Simulation summary

Formula; Space group; Case; experiment; Method; Remark; Result
Sb2SSeTe; R3m; neutral Se antisite on the S site, 35-atom supercell, referenced to the pure elements; -; PET-OMat-S+D3(BJ) (machine-learned potential); -; E_f 0.16 eV
ordered GaSe0.5S0.5; P3m1; neutral S antisite on the Se site (site 1 of 2), 32-atom supercell, referenced to the pure elements; -; r2SCAN+D3(BJ); doubtful: it includes the strain energy of another functional's geometry; E_f -0.32 eV
Fe; -; (0001) surface slab, thickness ~10 Å, Ru replacing the outermost Fe atoms; -; PBEsol; doubtful; magnetization M 0.07 μB per atom
AlGaPSb; P3m1; (11-20) facet, t_film = 4.1 Å; -; revPBE; doubtful: it includes the strain energy of another functional's geometry; specific surface energy 0.29 J m-2
InS; P6_3/mmc; Pb-on-In substitution, substituted fraction x = 1/16; -; LDA; doubtful: the moment doesn't fit the electron count, so bands are partly filled on this k-mesh; "net spin magnetic moment per cell 0.634 μ_B; maximum local spin moment 0.192 μ_B"
Pt2Si; I4/mmm; Pd substituting for Pt, 1 in 16; -; PBEsol; -; energy of substitution 0.08 eV
Ga6SeS5; -; free-standing 2D crystal; -; PBEsol; doubtful; ionization potential (IP) 6.22 eV
PbS; -; (001) surface slab, thickness ~12 Å, Sn replacing the outermost Pb atoms; -; rVV10; -; theoretical electronic band gap 0.97 eV
BiSeI; Pnma; (010) facet, t_film = 6.3 Å; "BiSeI (Pnma): ionisation energy 6.3 eV (approximate; BiOI contamination observed on sample surface)"; HSE06; -; ionization potential (IP) 6.07 eV
3R-WS2; R3m; -; WS2 (single layer, P63/mmc): hole mass 0.39 m_e (monolayer, film, 300 K, parabolic fit of ARPES bands); PBE+D3(BJ); -; harmonic mean of the directional hole effective masses 0.625 m0
NbScB2; Pmn2_1; neutral Sc monovacancy, 32-atom simulation cell; -; r2SCAN; -; density of electronic states g(E) within roughly 0.4 eV on either side of the Fermi level 0.496 states/eV per atom
PdGe; -; (001) surface slab, thickness ~10 Å, Al replacing the outermost Ge atoms; -; rVV10; -; work function 4.24 eV
CdMg2O3; I4/mmm; (110) facet, t_film = 8.9 Å; -; PBE0@PBE; -; CBM depth below vacuum 2.54 eV
Bi2Se3; Pnma; (010) facet, t_film = 8.2 Å; bulk Bi2Se3 (phase not stated): band gap 0.3 eV (bulk, approximate); HSE06@PBE; -; theoretical electronic band gap 1.81 eV
AsSbI6; R3; free-standing 2D crystal, 1 ML; -; PBE+D3(BJ); -; "mean nearest-neighbour distance 2.897 Å; z_max − z_min of the atomic positions 3.452 Å; a 7.264 Å"
FeScCl6; R3; free-standing 2D crystal, 1 ML; -; rev-vdW-DF2; -; theoretical electronic band gap 0.64 eV
ScLiO2; P4_12_12; (001) facet, t_film = 8.2 Å; -; HSE06; -; CBM depth below vacuum 1.37 eV
Cr2BiAgO8; I-4; -; volume 12.94 Å³/atom (diffraction); PBE; -; atomic volume 13.0 Å³/atom
α-quartz GeO2; -; -; volume 13.53 Å³/atom (diffraction); rigid-ion Morse (force field); -; atomic volume 16.6 Å³/atom
ordered W0.5Mo0.5S2; Cm; free-standing 2D crystal, 2L; -; r2SCAN+D3(BJ); -; "mean nearest-neighbour distance 2.401 Å; z_max − z_min of the atomic positions 9.316 Å; average spacing between neighboring layers 6.199 Å"
CoMgO2; Pmn2_1; (100) facet, t_film = 9.8 Å; -; r2SCAN; not the ground state; maximum local spin moment 2.438 μ_B
ordered Sc0.8Al0.2N; C2/m; neutral Sc monovacancy (site 1 of 2), 30-atom simulation cell; -; HSE06; doubtful: the moment doesn't fit the electron count, so bands are partly filled on this k-mesh; "theoretical largest spacing between adjacent energy levels near the Fermi level 1.389 eV; theoretical energy gap between occupied and unoccupied states 0.000 eV; net spin magnetic moment per cell 2.249 μ_B; maximum local spin moment 0.382 μ_B"
SnMg2P2; P-4m2; -; -; PBE; -; atomic volume 21.4 Å³/atom
Na2Cs2TeS; P4mm; As-on-S substitution, substituted fraction x = 1/4; -; PBE+D3(BJ); -; "theoretical largest spacing between adjacent energy levels near the Fermi level 1.204 eV; theoretical energy gap between occupied and unoccupied states 0.182 eV"